Simulation summary

PBE+D3(BJ) run on MgSnO3 (P4mm), cell parameters taken from MgGeO3 (remark: doubtful) finished: calculated band gap Eg = 0.9 eV; vs experiment: MgSnO3 (phase not stated): optical gap 3.38 eV (film, direct allowed, spray-deposited from 1:1 Mg:Sn solution, annealed at 500 C, Tauc plot)
mBJ run on ScGaAlN3 (I4mm) finished: calculated band gap Eg = 1.8 eV
r²SCAN run on SiWO5 (I4mm), at 10 GPa finished: calculated band gap Eg = 2.1 eV
GGA-PBE run on Sc2GaAlO6 (Cm), at 2.5 GPa finished: calculated band gap Eg = 3.9 eV
HSE06@PBE run on Li2SrSnS4 (I-42m) finished: calculated band gap Eg = 3.6 eV; vs experiment: band gap 3.1 eV (powder, optical absorption edge)
HSEsol run on beta-Sn3N4 (P63/m), P63 starting geometry finished: calculated band gap Eg = 1.3 eV; vs experiment: Sn3N4 (γ, spinel, Fd-3m): band gap 1.55 eV
PBE0@PBE run on beta-Si3N4, under uniaxial strain of -0.5% in the [0001] direction finished: calculated band gap Eg = 6.5 eV; vs experiment: unstrained Si3N4 (amorphous): band gap 5.0 eV (approximate value)
GGA-PBE run on Ga2AlAsSb2 (Imm2), -2% biaxial strain in the (001) plane (remark: doubtful: the gap is so narrow that the bands may be crossed or inverted) finished: calculated band gap Eg = 0.1 eV
HSE06+D3(BJ) run on Ba2SnTiO6 (Amm2), under uniaxial strain of +0.5% in the [001] direction finished: calculated band gap Eg = 3.9 eV
GGA-PBEsol run on LuBiAl2O6 (P4/mmm), on the lattice of LaBiAl2O6 finished: calculated band gap Eg = 2.6 eV
HSE run on HfWZr2S8 (C2/m) finished: calculated band gap Eg = 0.0 eV
GGA-PBEsol run on Zr2SnSiO8 (Pmmm), cell parameters taken from Ge2SnSiO8 finished: calculated band gap Eg = 1.9 eV
HSE run on Sc3Al2GaN6 (R3) finished: calculated band gap Eg = 4.0 eV
LDA+U run on Cd3Hg3Zn2Se8 (Cmm2), +0.8% isotropic strain within the (001) plane finished: calculated band gap Eg = 0.0 eV
vdW-DF2 run on Ge3Hf3N8 (R3) finished: calculated band gap Eg = 1.2 eV
DFT-LDA run on Fe3Al (Fm-3m), at 10 GPa finished: calculated band gap Eg = 0.0 eV; vs experiment: Fe3Al (Fm-3m) at ambient pressure: band gap 0 eV (metallic, no gap)
HSE run on Li3PO4 (I4/mmm) finished: calculated band gap Eg = 4.4 eV; vs experiment: Li3PO4 (γ, Pnma): band gap 8.0 eV (single crystal)
HSE run on Si finished: calculated band gap Eg = 1.2 eV; vs experiment: band gap 1.12 eV (diamond cubic, 300 K, absorptance spectroscopy with Tauc analysis)
GGA-PBEsol run on SnSi4C5 (P3m1), +3% uniaxial strain along [1-100] finished: calculated band gap Eg = 0.8 eV
GGA-PBE run on B1 CaS, -1.2% isotropic strain within the (111) plane finished: calculated band gap Eg = 2.3 eV; vs experiment: unstrained CaS (Fm-3m): band gap 4.43 eV (roughly, an indirect gap between Γ and X, at an unstated temperature)
PW91 run on 1T-SnSSe, +1% isotropic strain within the (0001) plane finished: calculated band gap Eg = 0.6 eV; vs experiment: SnSSe (alloy, P-3m1): band gap 1.59 eV (nanostructure, diffuse reflectance)
HSE06@PBE run on lonsdaleite (C) (P63/mmc), -1% isotropic strain within the (0001) plane finished: calculated band gap Eg = 4.2 eV; vs experiment: unstrained C (diamond, Fd-3m): band gap 5.48 eV (0 K)
HSE06@PBE run on Li6NBr3 (I4/m) finished: calculated band gap Eg = 3.4 eV
GGA-PBEsol run on Hf3TaC4 (P4/mmm) finished: calculated band gap Eg = 0.0 eV